Calculated properties

According to PBE, Cu1 H9 K1 Tc1 (Amm2) has a volume of 11.4 Å³/atom.
At the r²SCAN+U level, Fe3 Li2 O8 Ru1 (C2/m) shows a volume of 10.3 Å³/atom.
At the r²SCAN level, Cs2 F6 In1 Li1 (Fm-3m) shows a volume of 16.4 Å³/atom.
At the HSE06 level, Ba2 Cl2 O2 Pd1 (I4/mmm) shows a volume of 20.7 Å³/atom.
At the PBE level, Bi1 Rb1 Te2 (R-3m) shows a volume of 40.0 Å³/atom.
According to r²SCAN, Hf2 N1 Zr3 (R-3m) has a volume of 19.5 Å³/atom.
According to r²SCAN, fluorite-type MnF2 has a volume of 11.5 Å³/atom. When MnF2 (P42/mnm) is measured, the volume is 13.10 Å³/atom (diffraction).
According to HSE06, Sr2YNbO6 (P21/c) has a volume of 14.0 Å³/atom. When Sr2YNbO6 (P21/c) is measured, the volume is 14.05 Å³/atom (293 K, diffraction).
According to r²SCAN+rVV10, Br3 I3 K3 La1 (R3) has a volume of 43.2 Å³/atom.
At the r²SCAN level, Hf1 O9 Rb2 Zr3 (R3m) shows a volume of 15.4 Å³/atom.
At the r²SCAN level, C15 CaPd2 shows a volume of 18.8 Å³/atom.
According to r²SCAN+U, Cu4FeCr3O8 (R-3m) has a volume of 11.1 Å³/atom.
According to PBE, La1 Ni1 O4 Sr1 (I4mm) has a volume of 13.1 Å³/atom.
At the PBE level, Nb6 Ti2 Zr1 (P-3m1) shows a volume of 18.4 Å³/atom.
At the r²SCAN level, FeNi3 (I4/mmm) shows a volume of 10.8 Å³/atom. Measurements on FeNi3 (Pm-3m) find a volume of 11.14 Å³/atom (diffraction).
At the r²SCAN level, B2 Ir4 Pt1 (R-3m) shows a volume of 12.3 Å³/atom.
According to r²SCAN, Bi1 F8 La1 (Cccm) has a volume of 18.5 Å³/atom.
According to r²SCAN, MgBeH4 (I-4) has a volume of 11.1 Å³/atom.
According to PBE, CeB2C2 (Pbam) has a volume of 11.1 Å³/atom. In experiments on CeB2C2 (P4/mbm), the volume is 11.22 Å³/atom (diffraction).
According to PBE+U, Ac2 Mn1 Ni1 O6 (R-3) has a volume of 12.6 Å³/atom.
According to HSE06+D3, Br6 F6 Ge1 S2 (P-3) has a volume of 22.6 Å³/atom.
At the r²SCAN+rVV10 level, Mg1 Mo1 O6 Ra2 (P-3m1) shows a volume of 15.3 Å³/atom.
According to r²SCAN, Na1 Tl2 (P6/mmm) has a volume of 28.4 Å³/atom.
According to PBE, magnesite (MgCO3) (R-3c) has a volume of 9.7 Å³/atom. Experimentally, MgCO3 (R-3c) has a volume of 9.31 Å³/atom (diffraction).